Simulation summary

## InAs
vdW-DF-cx results
V/N: 28.4 Å³ per atom
experiment: volume 27.79 Å³/atom (diffraction)

## B2 HfCo [Pm-3m]
PET-OMat (a learned potential that was trained on PBE), at its own relaxed structure and not DFT's results
ΔH_f: -0.40 eV/atom
experiment: formation enthalpy -85.7 kJ/mol (by direct synthesis calorimetry)